PBEsol run on ReNi5 (Cmmm) finished: formation enthalpy = 0.00 eV per atom
LDA run on ordered SnS0.75Se0.75Te0.5 (P3m1, No. 156) (remark: doubtful: it includes the strain energy of another functional's geometry) finished: formation enthalpy = -0.26 eV per atom
r2SCAN run on MnCo2Al (Fm-3m) finished: formation enthalpy = -0.38 eV per atom [experiment: MnCo2Al (alloy, Pm-3m): formation enthalpy -110.4 kJ/mol (298 K, high-temperature direct synthesis calorimetry)]
PET-OMat-S (machine-learned potential) run on Mn2CuSi (P4/mmm) finished: formation enthalpy = -0.16 eV per atom